| compound | symmetry | system | method | remark | result | experiment |
|---|---|---|---|---|---|---|
| CoAl | R-3m | - | SevenNet-0 (machine-learned potential) | - | energy relative to the Cm structure 156.8 meV/atom | - |
| CoNiGeSi | Pm, #6 | - | GGA-PBE | - | formation energy -0.38 eV per atom | - |
| CsCl-type LiAg | Pm-3m | - | GGA-PBEsol | - | density of states within about 0.2 eV of the Fermi level 0.298 states/eV per atom; mean Fermi velocity 10.11 10⁵ m/s; shear modulus (Hill average) 14.06 GPa; Young's modulus (Hill average) 38.63 GPa; elastic constant C11 54.26 GPa; elastic constant C12 49.34 GPa | - |
| neodymium oxyselenide (Nd2O2Se) | P-3m1, #164 | - | GGA-PBE | - | largest spin moment on one atom 3.007 μB | - |
| MgSn3O4 | P4mm, #99 | - | rVV10 | - | formation energy -1.67 eV per atom | - |
| Sc3AlN4 | Pm, #6 | - | GGA-PBEsol | - | hole mass (harmonic mean over directions) 0.389 m_e; shear modulus (Hill average) 67.46 GPa; Young's modulus (Hill average) 178.6 GPa; Poisson's ratio (Hill average) 0.324; longitudinal speed of sound in a polycrystal 8.412 km/s | - |
| Li6CS | P-6m2, #187 | -1.5% biaxial strain parallel to (0001) | GGA-PBE | - | strain normal to the (0001) plane 0.215 % | - |
| CdZn2S2Se | P3m1 | +2.4% biaxial strain in the (0001) plane, other dimensions held | GGA-PBEsol | - | mean electron effective mass 0.10 electron masses | - |
| ScCr6Ge6 | P6/mmm, #191 | - | GGA-PBE | - | net magnetic moment 0.00 μB per atom | - |
| V2S5 | I4/mmm | - | revPBE | doubtful: it includes the strain energy of another functional's geometry | formation energy -0.30 eV per atom | - |
| CsSnBrI2 perovskite | P4/mmm, #123 | - | WC | - | calculated band gap 0.28 eV | CsSnBrI2 (phase not stated): optical gap 1.37 eV (Tauc plot) |
| SiGeO4 | Cmmm, #65 | uniaxial [001] strain of +3%, laterally clamped | GGA-PBE | - | static dielectric constant 14.3 | - |
| Ba3CaBr8 | Pm-3m | - | PET-MAD-S 1.6+D3(BJ) (machine-learned potential) | - | volume 35.5 Å³ per atom | - |
| NaAuTe | P6_3/mmc, #194 | - | MACE-MPA-0 (machine-learned potential) | - | volume 28.0 Å³ per atom | volume 25.54 Å³/atom (diffraction) |
| SnRuAs2 | R3m, #160 | external pressure of 1 GPa | GGA-PBEsol | - | change in volume -1.290 % | - |
| Ag3SCl | R3, #146 | - | r²SCAN | - | formation energy -0.31 eV per atom | - |
| Co15Al4 | P4/mmm, #123 | -3% biaxial strain parallel to (001) | GGA-PBEsol | - | lattice constant a 3.439 Å; lattice constant c 17.86 Å; density 7.797 g/cm³; mean distance to the nearest neighbour 2.404 Å; shortest distance from Al to its first shell of neighbours 2.432 Å; longest distance from Al to its first shell of neighbours 2.531 Å | - |
| TiGeSiO6 | P2 | -3% uniaxial strain along [010] | HSE | - | calculated smallest direct gap 6.143 eV | - |
| cubic barium bismuthate | Fm-3m, #225 | - | GGA-PBEsol | - | density of states within about 0.2 eV of the Fermi level 0.102 states/eV per atom | - |
| MoMnN | C2/c, #15 | - | GGA-PBE | - | density 8.222 g/cm³; mean distance to the nearest neighbour 1.988 Å | - |
| antimony telluride (Sb2Te3) | R-3m, #166 | - | PBE+D3(BJ) | - | volume 31.5 Å³ per atom | volume 31.24 Å³/atom (diffraction) |
| BeZnSeTe | P3m1, #156 | - | GGA-PBEsol | - | lattice constant a 3.957 Å; lattice constant c 6.580 Å; density 5.230 g/cm³; mean distance to the nearest neighbour 2.397 Å; shortest distance from Te to its first shell of neighbours 2.431 Å; longest distance from Te to its first shell of neighbours 2.538 Å | - |
| MgZnHf2O6 | Pmc2_1, #26 | - | revPBE | doubtful: it includes the strain energy of another functional's geometry | formation energy -2.65 eV per atom | - |
| MnMoGe2 | P2_1, #4 | +2% biaxial strain parallel to (001) | WC | - | density of states within about 0.2 eV of the Fermi level 0.597 states/eV per atom; spin polarisation near the Fermi level 1.75 %; largest spin moment on one atom 2.634 μB | - |
| KNaTa2O6 | P4/mmm, #123 | -2.4% biaxial strain parallel to (110) | GGA-PBE | - | lattice constant a 3.991 Å; lattice constant c 7.814 Å; density 6.943 g/cm³; mean distance to the nearest neighbour 2.129 Å; shortest distance from O to its first shell of neighbours 1.936 Å; longest distance from O to its first shell of neighbours 1.996 Å | - |
| Hf2GeSiO8 | C2, #5 | - | GGA-PBEsol | - | calculated band gap 4.66 eV | - |
| VMoSeTe3 | - | sheet | GGA-PBEsol | - | density of states within about 0.2 eV of the Fermi level 0.561 states/eV per atom; spin polarisation near the Fermi level -26.47 %; largest spin moment on one atom 0.645 μB | - |
| hafnium silicate (HfSiO4) | P2, #3 | - | GGA-PBEsol | - | volume 15.5 Å³ per atom | HfSiO4 (I41/amd): volume 10.73 Å³/atom (diffraction) |
| ZrTaSi2 | R-3m, #166 | - | PET-MAD-S 1.6 (machine-learned potential) | - | volume 17.9 Å³ per atom | - |
| SiO2 | P1 | +1% biaxial strain in the (001) plane | GGA-PBEsol | - | calculated band gap 5.67 eV | unstrained SiO2 (amorphous, fused silica): band gap 9.0 eV (298 K) |
| rhombohedral bismuth selenide | - | - | rev-vdW-DF2 | - | volume 29.7 Å³ per atom | volume 28.38 Å³/atom (diffraction) |
| gallium nitride (GaN) | - | - | GGA-PBE | - | bulk modulus 171 GPa | bulk modulus 188 GPa (hexagonal) |